Crystal & Symmetry & System & Method & Remark & Result & expt. \\
\hline
BaZnCd6 & P4/mmm & +1% biaxial strain in the (110) plane & PET-MAD-S 1.6 (machine-learned potential) & - & average volume per atom 26 Å3/atom & - \\
stannite-type CZGeSe & - & - & CAM-B3LYP & - & calculated min. direct gap 3.405 eV & Cu2ZnGeSe4 (I-4): band gap = 1.38 eV (powder, diffuse reflectance) \\
monoclinic Y3LuC3 & No. 9 & - & TASK & - & calculated E_gap 1.1 eV & - \\
orthorhombic Y2Pt10Cd3Ga & No. 38 & - & r2SCAN meta-GGA & - & calculated density 15.47 g/cc; mean nearest-neighbor separation 2.780 angstrom; cell parameter a 5.860 angstrom; unit cell dimension b 5.864 angstrom; unit cell dimension c 15.84 angstrom; average nearest-neighbor distance at the 12-coordinate Cd site 2.861 angstrom & - \\
NbMoSi & Pnma & at 15 GPa & DFT (PBEsol) & - & density of states within about 0.4 eV of the Fermi energy 0.633 states/eV per atom & - \\
IrSn4 & Ccce & +2% uniaxial strain along [001] & r2SCAN meta-GGA & - & maximum distance from Ir to its first-shell neighbors 2.784 angstrom; ⟨ε_⊥⟩ -0.508 % & - \\
trigonal SnSeTe & No. 156 & - & optB88-vdW & - & ΔH_f -0.2 eV/atom & - \\
CS14 & R-3m & - & rev-vdW-DF2 & - & hole effective mass m_h* harmonically averaged over directions 2.804 m_0 & - \\
MnIrPt6 & I4/mmm & - & r2SCAN meta-GGA & - & density of states within about 0.4 eV of the Fermi energy 0.963 states/eV per atom; max. atomic spin moment m_s 4.147 μB & - \\
hexagonal Na3Ca3Sb2Bi & No. 189 & on the lattice of Na3Sr3Sb2Bi & DFT (PBEsol) & - & mean nearest-neighbor separation 3.249 angstrom; average nearest-neighbor distance at the 15-coordinate Ca site 3.808 angstrom & - \\
hexachlorobenzene (perchlorobenzene) & - & - & B3PW91 & - & calculated min. direct gap 5.032 eV & - \\
tetragonal BaSrCu2Se2F2 & No. 99 & - & SevenNet-l3i5 (machine-learned potential) & - & average volume per atom 20 Å3/atom & - \\
orthorhombic FeNi5 & No. 65 & +4.5% uniaxial strain along [001] & mBEEF & - & density of states within about 0.2 eV of the Fermi energy 0.633 states/eV per atom; spin polarization near E_F -53.73 %; max. atomic spin moment m_s 3.117 μB & - \\
L10 CoPt & P4/mmm & -1.5% biaxial strain in the (001) plane & HSE03 & doubtful: the run may have ended in a false, metastable or unconverged electronic or spin state & net spin moment 1.3 μB per atom & unstrained CoPt (P4/mmm): net moment = 1.2 μB/atom \\
triclinic AlGa3TeSeS2 & No. 1 & P1 order with 0% unlike pairs & HSE12s & doubtful: it includes the strain energy of another functional's geometry & energy per atom referenced to the Cm atomic arrangement 25.53 meV per atom & - \\
tetragonal CdPt5Pd2 & No. 139 & - & HSE06 hybrid DFT & - & average volume per atom 15 Å3/atom & - \\